Calculated properties

r2SCAN+U predicts that trigonal BiMn3Sb5O18 [#143] (remark: the magnetic order is undecided) has a net magnetic moment μ of 0.00 μB per atom.
DFT-r2SCAN gives tetragonal IrIn4 [#123] an average volume per atom of 24.5 Å3/atom.
DFT-r2SCAN gives rhombohedral Ta2FePtSn2 [#160] (NSP calculation) an E_f of -0.32 eV/atom.
DFT-r2SCAN gives monoclinic RbLiBe2H6 [#5] an E_f of -0.29 eV/atom.
DFT-r2SCAN gives tetragonal NaMnFeAs2 [#131] an E_f of -0.41 eV/atom.
DFT-r2SCAN gives orthorhombic LiMnAs [#70] a maximum on-site magnetic moment of 4.05 μ_B, a saturation magnetization of 0.00 T and an energy gain of the FM state over the most stable alternative spin configuration of -362.2 meV per magnetic atom. When LiMnAs (tetragonal, antiferromagnetic, P4/nmm) is measured, the ordered moment is 3.72 μB (for Mn, 1.6 K, neutron powder diffraction).
DFT-r2SCAN predicts that LaRh2B2 [Fddd] has an average volume per atom of 15.1 Å3/atom.
r2SCAN+U+rVV10 predicts that pyroxene NaMnGe2O6 has an average volume per atom of 11.4 Å3/atom.
DFT-HSE06 gives CsKSc2I6 [P-6] a calculated band-gap energy of 0.00 eV.
DFT-r2SCAN gives orthorhombic lithium chromium titanate [#74] a density of 3.97 g/cm3, a formation energy with respect to competing phases of -8 meV/atom and a cohesive energy (E_coh) of 5.84 eV/atom.
r2SCAN+rVV10 gives TaOI2 [C2/m] an average volume per atom of 26.5 Å3/atom. Measurements on TaOI2 (C2/m) find a volume of 26.61 Å³/atom (293 K, diffraction).
DFT-HSE06 gives monoclinic Ra2ThO4 [#14] a calculated lowest direct bandgap of 4.24 eV, a density of 8.50 g/cm3 and a formation energy with respect to competing phases of -4 meV/atom.
DFT-r2SCAN gives tetragonal NaFeN2 [#122] a maximum on-site magnetic moment of 0.76 μ_B, a saturation magnetization of 0.00 T, a modulus of the electron spin polarization P(EF) of 0.0 % and an energy gain of the FM state over the most stable alternative spin configuration of -19.8 meV per magnetic atom.
r2SCAN+U gives monoclinic Ba2YMoO6 [#12] a density of 6.19 g/cm3 and a formation energy with respect to competing phases of -33 meV/atom.
r2SCAN+rVV10 gives orthorhombic thorium nitride iodide [#59] an E_f of -1.90 eV/atom.
DFT-HSE06 predicts that Lu2Sc2N2S3 [C2/m] has an E_f of -2.06 eV/atom.
r2SCAN+rVV10 predicts that orthorhombic RbLiAu2Te2 [#67] has an E_f of -0.66 eV/atom.
r2SCAN+U predicts that orthorhombic K2LiV3O9 [#33] has a net magnetic moment μ of 0.00 μB per atom.
PBE0 gives monoclinic calcium ferrate(IV) [#14] a calculated band-gap energy of 1.67 eV.
DFT-HSE06 gives Li8SnO6 [R-3] a calculated band-gap energy of 5.92 eV.
r2SCAN+rVV10 gives cubic Cs2LiIr(CN)6 [#225] an average volume per atom of 18.8 Å3/atom. Experiment gives it a volume of 19.25 Å³/atom (diffraction).
r2SCAN linear response, mean field predicts that cubic LaAc3Fe4O12 [#229] has a mean-field Néel temperature T_N from linear-response theory of 1055 K.
DFT-r2SCAN gives tetragonal Ni3Ga3Ge4 [#107] a density of 7.52 g/cm3, a formation energy with respect to competing phases of 167 meV/atom, a cohesive energy (E_coh) of 3.90 eV/atom and a density of states at the Fermi energy of 0.42 per eV per atom.
r2SCAN with independent particles and G0W0's gap predicts that cubic Cs2NaInH6 [#225] (gap: G0W0, wavelength: 589, thickness: 500) has a spread of the absorption onset energy E_onset between polarisations of 0.00 eV, an absorption coefficient at 589 nm of 0.00 per μm, a high-frequency dielectric constant ε∞ in the independent-particle approximation of 3.30 and a νd of 27.7.